Calculated properties

| Formula | Symmetry | System | Theory | Remark | Result | measured |
|---|---|---|---|---|---|---|
| PtNi2 | - | (001) film, about 12 Å thick ({110} on the underlying cubic axes), with Pd for the outermost Ni | LDA | - | DOS near E$_{F}$ (about ±0.2 eV) 1.716 states/eV per atom; spin polarisation in the vicinity of the Fermi level -40.37 %; max. atomic spin moment m$_{s}$ 0.651 μ_B | - |
| ZrTiS$_{2}$Se$_{2}$ | Pm | chlorine-for-sulfur substitution (next to 1 Ti and 2 Zr), 1 in 8 | LDA | doubtful: it includes the strain energy of another functional's geometry | ΔE$_{sub}$ -0.68 eV | - |
| WMoTe$_{4}$ | Pmma | - | LDA | - | computed minimum vertical band gap 0.835 eV | - |
| BN | P$\bar{6}$m2 | 2D slab, 4 layers | rev-vdW-DF2 | - | mean nearest-neighbour (NN) spacing 1.450 Å; geometric thickness (center to center of the outermost atoms) 9.795 Å; mean layer spacing 3.265 Å | - |
| rock-salt AgCl | Fm$\bar{3}$m | (0 0 1) surface plane, 5.6 Å film | r2SCAN | - | electron affinity (EA) 4.16 eV | AgCl (Fm-3m): electron affinity 3 eV |
| La$_{3}$Al$_{11}$ | C2/m | tin-for-aluminum substitution (12-fold site), 1 in 22 | r2SCAN | - | unit-cell edge length a 13.89 Å; cell length b 10.14 Å; c 4.457 Å; average distance from the dopant site to its 12 nearest neighbors 3.162 Å; relative change in volume per atom 1.477 % | - |
| Ga$_{5}$AlP$_{2}$As$_{4}$ | R3 | neutral aluminum-on-gallium antisite defect (next to 4 As), 24-atom cell, from the pure elements | PBEsol | - | formation enthalpy -0.23 eV | - |
| MgZn2O3 | Cmc21 | Al substituting for Zn (site 2 of 2), 1 in 8 | r²SCAN+rVV10 | doubtful: it includes the strain energy of another functional's geometry | ΔE$_{sub}$ -2.30 eV | - |
| Nb$_{2}$AsP | Imm2 | - | LDA | without LO-TO splitting | highest-frequency Γ mode without LO–TO splitting 383 cm⁻¹ | - |
| AuCu3-type LuPd$_{3}$ | - | neutral missing palladium atom, 32-atom cell | PBEsol | doubtful | DOS near E$_{F}$ (about ±0.4 eV) 0.475 states/eV per atom | - |
| TaReS$_{4}$ | Pm | 2D slab, 1 layer | HSEsol | - | ionization energy 6.58 eV | - |
| NiO | I4/mmm | under +2.4% of biaxial strain in the (001) plane | PBE | not the ground state; doubtful | DOS near E$_{F}$ (about ±0.4 eV) 0.586 states/eV per atom | - |
| SnSi$_{2}$GeO$_{8}$ | P$\bar{1}$ | - | LDA | - | m$_{e}$* 0.32 m_0 | - |
| MgZnTe$_{2}$ | P$\bar{4}$m2 | arsenic-for-tellurium substitution, 1 in 16 | PBEsol | - | ΔE$_{sub}$ 1.59 eV | - |
| MgZn$_{2}$CdO$_{4}$ | Pm | - | PBEsol | doubtful | orientationally averaged electronic relative permittivity ε$_{r}$,∞ 5.275; directionally averaged long-wavelength refractive index 2.297 | - |
| NiIrGeSi | Pmm2 | - | PBE | - | unit-cell edge length a 2.984 Å; cell length b 3.579 Å; c 5.071 Å; ρ 10.78 g/cm3; mean nearest-neighbour (NN) spacing 2.453 Å; average distance from Ni to its 10 nearest neighbors 2.657 Å | - |
| CoNiAl$_{2}$ | P4/mmm | ruthenium-for-cobalt substitution, 1 in 8 | PBEsol | - | DOS near E$_{F}$ (about ±0.4 eV) 0.513 states/eV per atom | - |
| Cd$_{5}$HgSe$_{2}$Te$_{4}$ | P3m1 | - | PBE | - | unit-cell edge length a 4.585 Å; c 22.55 Å | - |
| zircon-type ThSiO$_{4}$ | - | - | PBEsol | - | mean atomic volume 13.3 Å³/atom | volume 13.45 Å³/atom (diffraction) |
| AgInBi | Imm2 | - | PBEsol | - | mean atomic volume 24.1 Å³/atom | - |
| Al$_{2}$O$_{3}$ | R$\bar{3}$ | - | r2SCAN | - | computed minimum vertical band gap 6.825 eV | Al2O3 (R-3c): band gap 8.8 eV |
| LaY | P63/mmc | - | PBE | - | mean atomic volume 35.0 Å³/atom | - |
| Tl$_{4}$CdOCl$_{4}$ | I4/mmm | neutral interstitial hydrogen, 30-atom cell | rev-vdW-DF2 | - | largest displacement magnitude among host-lattice atoms 0.604 Å | - |
| SnSiO$_{4}$ | C2 | - | PBE | doubtful | hole effective mass (harmonic mean over directions) 2.274 m_0 | - |
| Sc$_{2}$Te$_{3}$ | R$\bar{3}$m | 2D slab, 3 layers | PBE | - | ionization energy 5.15 eV | - |
| Nb$_{4}$C$_{3}$ | R3m | (11$\bar{2}$0) surface plane, 7.8 Å film | PBE | - | WF 3.69 eV | - |
| Bi2SSeTe | R3m | sheet, 1 layer | r²SCAN+D3(BJ)+SOC | doubtful | ionization energy 5.89 eV | - |
| Sn2GeSe6 | C2/m | sheet, 2 layers | HSE06 | - | computed E$_{gap}$ 0.87 eV | - |
| NbTa | Cmmm | (1 0 0) surface plane, 8.2 Å film | PBEsol | - | WF 3.71 eV | - |
| orthorhombic TiNiSi | - | - | r2SCAN | doubtful: the average over energy may be far from the value at the Fermi level itself, and can even change the other way | DOS near E$_{F}$ (about ±0.4 eV) 0.480 states/eV per atom | - |
| BaCa | Pm-3m | (110) surface, 19.6 Å film | PBEsol+D3(BJ) | - | DOS near E$_{F}$ (about ±0.2 eV) 1.662 states/eV per atom | - |
| GeSi$_{2}$N$_{4}$ | I$\bar{4}$2d | neutral missing nitrogen atom, 28-atom cell | PBE | doubtful: the moment doesn't fit the electron count, so bands are partly filled on this k-mesh | total spin magnetic moment of the cell 0.660 μ_B; max. atomic spin moment m$_{s}$ 0.132 μ_B | - |